Formula & Symmetry & Case & Method & Remark & Result & experiment \\
\hline
Cu$_{2}$GaInO$_{4}$ & P-3m1 & platinum dopant on a copper site (Pt$_{\mathrm{Cu}}$), site fraction 1/8 & r2SCAN & - & calculated largest energy gap near the Fermi level 0.420 eV; calculated HOMO-LUMO energy gap ΔE$_{HL}$ 0.083 eV & - \\
LiAlH4 & P-43m & (110) surface, 11.3 Å film & PBEsol & - & ionization energy 7.01 eV & - \\
ordered Zr$_{0.2}$Ti$_{0.8}$N & Immm & (001) face, film thickness 22.8 Å & optB88-vdW & doubtful: it includes the strain energy of another functional's geometry & surface energy γ 3.03 J/m² & - \\
Bi$_{2}$Ni$_{3}$Sn$_{2}$ & C2/m & (001) face, film thickness 5.2 Å & vdW-DF & - & DOS near E$_{F}$ (about ±0.2 eV) 0.586 states/eV per atom & - \\
willemite-II N$_{4}$Si$_{3}$ & - & neutral oxygen at an interstitial site (O$_{\mathrm{i}}$), 28 atoms/cell & HSE06@PBE & - & calculated largest energy gap near the Fermi level 4.866 eV; calculated HOMO-LUMO energy gap ΔE$_{HL}$ 4.866 eV & undoped N4Si3 (amorphous): band gap = 5.0 eV (298 K) \\
SeTa$_{2}$ & P4/nmm & (100) face, film thickness 5.0 Å & RPBE & doubtful: it includes the strain energy of another functional's geometry & surface energy γ 1.72 J/m² & - \\
Al$_{3}$As$_{2}$Sb & Cmc2$_{1}$ & - & PBE & - & formation energy -0.36 eV per atom & - \\
ordered Ag$_{2}$Se$_{0.5}$Te$_{0.5}$ & Pc & - & PBEsol & - & formation energy -0.03 eV per atom & - \\
Li2Sn5 & P4/mbm & - & PBEsol & - & cell parameter a 10.21 Å; c lattice constant 3.077 Å & a = 10.274, c = 3.125 Å (diffraction) \\
K3Ag & Pm-3m & - & PBE & - & DOS near E$_{F}$ (about ±0.4 eV) 0.489 states/eV per atom & - \\
ordered Ta$_{0.75}$Nb$_{0.25}$P & C2 & - & MACE-MPA-0 (machine-learned potential) & - & formation energy -0.90 eV per atom & - \\
CSiSn$_{2}$ & R3m & (11-20) face, film thickness 7.7 Å & PBE & doubtful: it includes the strain energy of another functional's geometry & surface energy γ 0.49 J/m² & - \\
GaIn$_{2}$N$_{3}$ & P3m1 & lead dopant on an indium site (Pb$_{\mathrm{In}}$) (site 4 of 4), site fraction 1/12 & PBEsol & - & cell parameter a 3.424 Å; c lattice constant 16.86 Å; avg. dopant–NN distance (4 neighbors) 2.194 Å; volumetric strain based on volume per atom 1.126 % & - \\
MgAl2H8 & P-3m1 & - & HSEsol & - & calculated direct band gap 6.111 eV & - \\
Sc3Zn2InO8 & Cm & neutral Zn vacancy (site 1 of 2), 28-atom cell & r2SCAN & - & total spin moment m$_{s}$ of the cell 2 Bohr magnetons; maximum local spin moment 0.550 Bohr magnetons & - \\
SnPt2Se6 & P-3m1 & neutral O interstitial, 36-atom cell & LAK & - & DOS near E$_{F}$ (about ±0.4 eV) 0.076 states/eV per atom & - \\
GeSi4 & R3m & neutral Si vacancy (site 7 of 8), 30-atom cell, Ge-rich & WC & doubtful: it includes the strain energy of another functional's geometry & formation energy 3.36 eV & - \\
HfO$_{4}$W & P-1 & - & r2SCAN & - & DOS near E$_{F}$ (about ±0.4 eV) 0.443 states/eV per atom & - \\
HfVSi4 & Amm2 & (010) surface, 3.6 Å film & MACE-MPA-0 (machine-learned potential) & - & surface energy γ 1.71 J/m² & - \\
Hg$_{2}$S$_{2}$TeZn & Imm2 & (100) face, film thickness 4.3 Å & r2SCAN & - & ionization energy 5.69 eV & - \\
FeCoTe2 & Imm2 & - & SevenNet-l3i5 (machine-learned potential) & - & softest optical mode frequency at q = 0 (negative if unstable) -51.12 cm-1 & - \\
ordered Mg$_{0.5}$Cd$_{0.5}$Te & P3m1 & (11-20) face, film thickness 9.1 Å & PBE+D3(BJ) & doubtful: it includes the strain energy of another functional's geometry & surface energy γ 0.39 J/m² & - \\
ordered W$_{0.5}$Mo$_{0.5}$Te$_{2}$ & Cm & two-dimensional crystal, 2 layers thick & r2SCAN & doubtful & ionization energy 4.95 eV & - \\
Co$_{3}$Nb$_{2}$Ru$_{3}$ & P-4m2 & gold dopant on a ruthenium site (Au$_{\mathrm{Ru}}$) (next to 4 Co, 4 Nb and 4 Ru), doped with 16.7% gold & PBEsol & - & cell parameter a 3.778 Å; c lattice constant 7.363 Å; avg. dopant–NN distance (12 neighbors) 2.680 Å; volumetric strain based on volume per atom 1.363 % & - \\